Simulation summary

Compound & Space group & Functional & Result & expt. \\
\hline
2H-gallium phosphide & - & PET-MAD-S 1.6 (machine-learned potential) & shear modulus (VRH average) 50.42 GPa; E$_{VRH}$ 124.9 GPa; C11 152.9 GPa; C12 51.05 GPa; C13 32.45 GPa; C33 179.2 GPa & GaP (F-43m): shear modulus 55.3 GPa (isotropic average of measured elastic constants), Young's modulus 139 GPa (polycrystal, 298 K) \\
Mg3ZnO4 & P4/mmm & rigid-ion Morse (force field) & shear modulus (VRH average) 103.5 GPa; E$_{VRH}$ 258.8 GPa; C11 313.5 GPa; C12 94.86 GPa; C13 109.4 GPa; C33 302.0 GPa & - \\
GeSi$_5$ & Imm2, orthorhombic & DFT-LDA & shear modulus (VRH average) 64.76 GPa; E$_{VRH}$ 157.7 GPa & - \\
Ga4P2AsSb & Cm & PET-MAD-S 1.6 (machine-learned potential) & shear modulus (VRH average) 40.63 GPa; E$_{VRH}$ 100.8 GPa; Poisson's ratio ν$_H$ in the Hill approximation 0.241; hardness (Vickers, empirical estimate) 6.135 GPa; speed of sound (longitudinal, polycrystalline) 4.943 km/s; transverse elastic wave velocity in the polycrystal 2.887 km/s & - \\
Cu$_2$SnWO$_6$ & R$\bar{3}$, rhombohedral & PET-OMat-S (machine-learned potential) & shear modulus (VRH average) 79.01 GPa; E$_{VRH}$ 206.3 GPa; Poisson's ratio ν$_H$ in the Hill approximation 0.305; speed of sound (longitudinal, polycrystalline) 6.081 km/s; transverse elastic wave velocity in the polycrystal 3.218 km/s; Debye temperature Θ$_D$ from the average sound velocity 475.3 K & - \\
ordered Sn$_{0.5}$Si$_{0.5}$O$_2$ & C222$_1$, orthorhombic & MACE-MPA-0 (machine-learned potential) & shear modulus (VRH average) 19.84 GPa; E$_{VRH}$ 44.30 GPa; frequency of the highest optical mode at Γ in the computed cell 990.0 cm⁻¹; Poisson's ratio ν$_H$ in the Hill approximation 0.116; speed of sound (longitudinal, polycrystalline) 3.748 km/s; transverse elastic wave velocity in the polycrystal 2.469 km/s & - \\
zinc-blende CdTe & F-43m & Stillinger-Weber (force field) & shear modulus (VRH average) 19.92 GPa; E$_{VRH}$ 51.71 GPa; C11 63.37 GPa; C12 32.25 GPa; C44 23.50 GPa; Poisson's ratio ν$_H$ in the Hill approximation 0.298 & shear modulus 14.2 GPa, Young's modulus 37 GPa (zincblende), C11 53.5 GPa (300 K), C12 37.4 GPa (zinc blende, 298 K), C44 20.18 GPa (293 K), Poisson's ratio 0.41 (zincblende) \\
NbFeP & F$\bar{4}$3m, cubic & PET-OMat-S (machine-learned potential) & shear modulus (VRH average) 100.7 GPa; E$_{VRH}$ 257.6 GPa; C11 337.4 GPa; C12 122.0 GPa; C44 96.33 GPa; Poisson's ratio ν$_H$ in the Hill approximation 0.279 & - \\
Ti3CuAl2 & P2/m & EAM (force field) & shear modulus (VRH average) 32.71 GPa; E$_{VRH}$ 88.44 GPa; Poisson's ratio ν$_H$ in the Hill approximation 0.352; speed of sound (longitudinal, polycrystalline) 5.711 km/s; transverse elastic wave velocity in the polycrystal 2.730 km/s; Debye temperature Θ$_D$ from the average sound velocity 359.3 K & - \\
γ-copper(I) chloride & - & DFT (PBE) & shear modulus (VRH average) 10.37 GPa; E$_{VRH}$ 29.05 GPa; C11 57.05 GPa; C12 45.22 GPa; C44 15.09 GPa & shear modulus 8.78 GPa (zincblende, Hill average from single-crystal stiffnesses, ultrasonic pulse), Young's modulus 24.8 GPa, C11 47 GPa (sphalerite, 300 K), C12 36.3 GPa (sphalerite), C44 15.7 GPa (cubic ZnS structure) \\
ordered Hf$_{0.5}$Zr$_{0.5}$N & P$\bar{6}$m2, hexagonal & PET-OMat-S (machine-learned potential) & shear modulus (VRH average) 140.7 GPa; E$_{VRH}$ 352.4 GPa; C11 450.6 GPa; C12 143.1 GPa; C13 117.2 GPa; C33 479.5 GPa & - \\
NbSiC$_2$ & P3m1, trigonal & PET-MAD-S 1.6 (machine-learned potential) & shear modulus (VRH average) 103.0 GPa; E$_{VRH}$ 263.3 GPa; C11 350.2 GPa; C12 90.00 GPa; C13 126.9 GPa; C33 409.9 GPa & - \\